Simulation summary

* Be2CdHgTe4 (space group I-4, no. 82): PBEsol Debye temperature ΘD from the average sound velocity 214.6 K
* AlGa2Zr (space group P4/mmm, no. 123), on the lattice of ZrZnGa2: LDA electronic density of states near the Fermi level (within about 0.2 eV) 0.446 states/eV per atom, average vF 7.156 10⁵ m/s
* KBa2AgBr6 (space group R3): r²SCAN static relative permittivity 6.7
* Zn3Y6Al2In (space group Immm): PET-OMat-S (machine-learned potential) (remark: without LO-TO splitting) highest-frequency Γ mode without LO–TO splitting 246 cm^-1
* BiF5N2 (space group Immm, no. 71): PBEsol+D3 (remark: doubtful: it relaxed to a cell whose proportions differ from the given one's by over 8%) mh* (harmonic average over directions) 4.629 mₑ
* AsBa2HgSb (space group P2_1/m, no. 11): TASK effective mass of electrons 0.25 mₑ
* 2H-AgAlO2: HSE06 calculated minimum direct band gap 4.145 eV
* CdCl3Cs (space group P6_3/mmc, no. 194): HSE06 calculated minimum direct band gap 5.098 eV; vs measured: CdCl3Cs (hexagonal perovskite, P63/mmc): optical gap = 5.13 eV (nanostructure, diffuse reflectance UV-vis)
* Hg4MgSSeTe3 (space group Cm, no. 8): PBEsol B0 44 GPa
* Au2HgSiTe4 (space group I-42m, no. 121): WC (remark: without LO-TO splitting) highest-frequency Γ mode without LO–TO splitting 326 cm^-1
* YRhPdIn (space group F-43m): BEEF-vdW calculated VBM–CBM gap 0.00 eV
* CuMoPt2 (space group P4/mmm, no. 123): EAM (force field) (remark: without LO-TO splitting) highest-frequency Γ mode without LO–TO splitting 209 cm^-1
* Ba2O6RuZn (space group Fm-3m, no. 225), -2% uniaxial strain along [111]: r²SCAN (remark: not the ground state) cell length a 8.042 Å, D_calc 6.861 g/cm3, average nearest-neighbor distance ⟨dNN⟩ 2.119 Å, minimum first-shell distance around O 1.924 Å, distance from oxygen to the furthest atom in its first coordination sphere 2.097 Å, mean transverse strain ε_trans 0.518 %
* SnGe5Pb2 (space group R3m): PET-MAD-S 1.6 (machine-learned potential) (remark: without LO-TO splitting) highest-frequency Γ mode without LO–TO splitting 272 cm^-1
* ordered Ba0.5Sr0.25Ca0.25 (space group F-43m, no. 216): HSE06 cell volume per atom 57.4 Å^3/atom
* Al6As5GaSb2 (space group R3m, no. 160): PBEsol B0 65 GPa